Computed values

beta-diindium triselenide in R-3m, rhombohedral / PBE+D3(BJ) / volume 24.8 Å³ per atom; vs lab value: volume 27.85 Å³/atom (diffraction)
HfMn6Sn6 in P6/mmm, hexagonal / PBEsol / unit cell dimension a 5.315 Å / unit-cell edge length c 8.814 Å / calculated density 9.399 g/cm^3 / average nearest-neighbour interatomic distance 2.699 Å / shortest Mn–X distance (X in the first shell) 2.657 Å / distance from Mn to its farthest first-shell neighbor 2.752 Å; vs lab value: a = 5.449, c = 8.977 Å (300 K, neutron powder diffraction)
δ-hafnium mononitride / AM05 / density of states within about 0.2 eV of the Fermi energy 0.297 states/eV per atom / Fermi-surface average of vF 11.09 10⁵ m/s / Voigt–Reuss–Hill shear modulus 174.5 GPa / polycrystalline Young's modulus (Hill) 437.0 GPa / C11 660.2 GPa / C12 110.1 GPa; vs lab value: shear modulus 202 GPa (cubic), Young's modulus 498 GPa (rock salt, orientation average from single-crystal elastic constants), C11 679 GPa (rock salt), C12 119 GPa (295 K, neutron scattering)
GeSi3 in P-4m2, +3.6% biaxial strain in the (100) plane / GFN1-xTB (tight binding) / strain energy Es 27.29 meV per atom / average in-plane stress (tensile positive) 5.016 GPa
WSi3C4 in P3m1, trigonal, +2.25% biaxial strain parallel to (0001) / PBE / volume 11.5 Å³ per atom
KLaTi2O6 in P4/mmm, tetragonal / PBE / calculated density 5.046 g/cm^3 / average nearest-neighbour interatomic distance 2.113 Å / unit cell dimension a 3.929 Å / unit-cell edge length c 7.881 Å / average distance from the K site to its 12 nearest neighbors 2.858 Å
aluminium oxide (Al2O3) in R-3, rhombohedral, +2% uniaxial deformation along [0001] / MACE-MPA-0+D3(BJ) (machine-learned potential) / volume 9.1 Å³ per atom; vs lab value: unstrained Al2O3 (R-3c): volume 8.50 Å³/atom (diffraction)
orthorhombic MnAl6 / PET-OMat-S (machine-learned potential) / volume 15.3 Å³ per atom
Ti4Co5Ni in P4/mmm, tetragonal, +1% biaxial strain parallel to (110) / AM05 / density of states within about 0.2 eV of the Fermi energy 1.276 states/eV per atom / largest local spin magnetic moment μ_spin 0.002 μ_B
ordered Ga0.25Al0.75N in Cm, monoclinic, -1% biaxial strain parallel to (001) / PBEsol / distance from Al to its farthest first-shell neighbor 1.902 Å / ε⊥ (normal to the (001) plane) 0.710 %
DyZn in Pm-3m / PET-OMat-S (machine-learned potential) / volume 22.7 Å³ per atom
GeSe2, sheet / rev-vdW-DF2 (remark: doubtful: it includes the strain energy of another functional's geometry) / heat of formation -0.03 eV/atom
Zn7S6Se in Imm2, orthorhombic, -1% biaxial strain parallel to (001) / r2SCAN / calculated bandgap 2.38 eV
IrCoNi2Si4 in Pm, monoclinic, +2.4% biaxial strain parallel to (001) / PET-MAD-S 1.6 (machine-learned potential) / strain energy Es 12.80 meV per atom / average in-plane stress (tensile positive) 6.523 GPa
Au2ScGaSe4 in P-3m1, trigonal / PBE (remark: doubtful) / C44 6.12 GPa / polycrystalline Poisson's ratio ν (Hill average) 0.382 / vL (polycrystal) 3.218 km s⁻¹ / speed of sound (shear waves, polycrystal) 1.407 km s⁻¹ / elastic-constant Debye temperature TD 160.2 K
ferrite (iron), +1% biaxial strain parallel to (001) / PBE / density of states within about 0.2 eV of the Fermi energy 0.972 states/eV per atom / Fermi-surface average of vF 3.810 10⁵ m/s / spin polarisation in the vicinity of the Fermi level 42.11 % / largest local spin magnetic moment μ_spin 2.295 μ_B / strain energy Es 2.051 meV per atom / average in-plane stress (tensile positive) 2.552 GPa; vs lab value: unstrained Fe (bcc, Im-3m): ordered moment 2.2 μB (for Fe, 0 K, neutron diffraction)
tetragonal yttrium oxychloride in P4/nmm, tetragonal / vdW-DF-cx / volume 16.5 Å³ per atom; vs lab value: volume 16.75 Å³/atom (diffraction)
Ca3PbF8 in Cmmm, orthorhombic, +3% biaxial strain parallel to (001) / PBEsol / volume 14.8 Å³ per atom
Li2O in Fm-3m / PBE+D3 / volume 8.1 Å³ per atom; vs lab value: volume 8.22 Å³/atom (diffraction)
cadmium(II) chloride (CdCl2) in R-3m, rhombohedral / r2SCAN / calculated bandgap 3.88 eV; vs lab value: band gap 6.4 eV (single crystal, near-normal-incidence reflectance)
SrZr3O6 in R32, rhombohedral, pressurized to 10 GPa / PBEsol / unit cell dimension a 5.852 Å / unit-cell edge length c 12.43 Å / calculated density 6.182 g/cm^3 / average nearest-neighbour interatomic distance 2.081 Å / shortest O–X distance (X in the first shell) 2.022 Å / distance from O to its farthest first-shell neighbor 2.200 Å
VPtS2Se2 in C2/m, monoclinic / PBE+D3(BJ) / magnetic moment per atom 0.20 Bohr magnetons per atom
nickel chromate (NiCrO4) in Cmcm, orthorhombic / LDA / distance from Ni to its farthest first-shell neighbor 1.966 Å
diindium tritelluride (In2Te3), two-dimensional (2D) nanosheet, at the lattice parameters of Sb2Te3 / PBE / CBM depth below vacuum 4.10 eV